DFT results

## paraelectric LiNbO3 in R-3c, -3% biaxial strain in the (11-20) plane
GLLB-SC results
calculated smallest valence-to-conduction band gap at the same k-point: 4.896 eV
experimental value: unstrained LiNbO3 (R3c): smallest direct gap = 3.9 eV (single crystal, 298 K, direct transition)

## yttrium niobate in P2_1/c
r²SCAN results
calculated smallest valence-to-conduction band gap at the same k-point: 2.613 eV
experimental value: YNbO4 (C2/c): band gap = 4.4 eV (transmittance)

## LiS2O2Cl in Imm2
HSE06@PBE results
calculated smallest valence-to-conduction band gap at the same k-point: 3.498 eV

## Mg2SSe in P-4m2, +3.6% biaxial strain parallel to (001)
GGA-PBEsol results
calculated smallest valence-to-conduction band gap at the same k-point: 2.485 eV

## Al2Ga4P5Sb in Cm, -0.8% biaxial strain parallel to (010)
HSE06@PBE results
calculated smallest valence-to-conduction band gap at the same k-point: 1.438 eV

## rock-salt CdS in Fm-3m
GGA-PBEsol results
remark: doubtful: the gap is so narrow that the bands may be crossed or inverted
calculated smallest valence-to-conduction band gap at the same k-point: 1.784 eV
experimental value: CdS (P63mc): band gap = 2.4 eV (295 K)

## Ag3LiH4F8 in R-3m
PBE0@PBE results
calculated smallest valence-to-conduction band gap at the same k-point: 4.709 eV

## NbTaLi2O6 in R-3
HSE results
calculated smallest valence-to-conduction band gap at the same k-point: 4.447 eV

## MoSnS4 in P-6m2, +1.5% axial strain in the [0001] direction
HSE06@PBE results
calculated smallest valence-to-conduction band gap at the same k-point: 1.532 eV

## Al5P2As3 in Cm
r2SCAN+D3(BJ) results
calculated smallest valence-to-conduction band gap at the same k-point: 2.173 eV

## Ruddlesden-Popper Sr2SnO4 in I4/mmm, +1.5% biaxial strain in the (001) plane
HSE06@PBE results
calculated smallest valence-to-conduction band gap at the same k-point: 4.385 eV
experimental value: unstrained Sr2SnO4 (Cmce): optical gap = 4.6 eV (roughly, at an unstated temperature, by optical absorption)

## Ga2CdZn2GeO8 in Cm, -1.5% [010] uniaxial strain, lateral dimensions fixed
HSE06@PBE results
calculated smallest valence-to-conduction band gap at the same k-point: 2.361 eV

## Sb2SeTe2, nanosheet, εxx = +1%, other strain components zero, x ∥ shortest lattice vector
GLLB-SC results
calculated smallest valence-to-conduction band gap at the same k-point: 1.432 eV

## HfZrPb2O6 in P4mm
HSE results
calculated smallest valence-to-conduction band gap at the same k-point: 3.622 eV

## ZnSnCd2O4 in Amm2
HSE06@PBE results
calculated smallest valence-to-conduction band gap at the same k-point: 2.163 eV

## SrK2H2Br2 in P4/mmm, P = 4 GPa
HSE06@PBE results
calculated smallest valence-to-conduction band gap at the same k-point: 3.881 eV

## double perovskite cesium sodium indium chloride
r²SCAN results
calculated smallest valence-to-conduction band gap at the same k-point: 3.570 eV
experimental value: optical gap = 4.9 eV (powder, UV-vis absorption)

## Hg3Cd2MgS6 in P3m1
rSCAN results
calculated smallest valence-to-conduction band gap at the same k-point: 0.586 eV

## beta-magnesium silicide
GGA-PBE results
calculated smallest valence-to-conduction band gap at the same k-point: 1.966 eV
experimental value: smallest direct gap = 2.17 eV (roughly, at 77 K, by reflectivity)

## anatase-type SnO2 in I41/amd, +2.4% biaxial strain in the (001) plane, other dimensions held
r²SCAN results
calculated smallest valence-to-conduction band gap at the same k-point: 2.317 eV
experimental value: SnO2 (P42/mnm): band gap = 3.5 eV (n-type electrode)

## ScGe2SbTe5 in P3m1, -1% biaxial strain parallel to (0001)
PBEsol0 results
calculated smallest valence-to-conduction band gap at the same k-point: 1.278 eV

## ZrSn2N4 in P21/m, at 5 GPa
GLLB-SC results
calculated smallest valence-to-conduction band gap at the same k-point: 2.612 eV

## SnCeSr2O6 in P4/mmm, P = 9 GPa
HSE results
calculated smallest valence-to-conduction band gap at the same k-point: 4.731 eV

## BNO4 in P3_121
mBJ results
calculated smallest valence-to-conduction band gap at the same k-point: 7.171 eV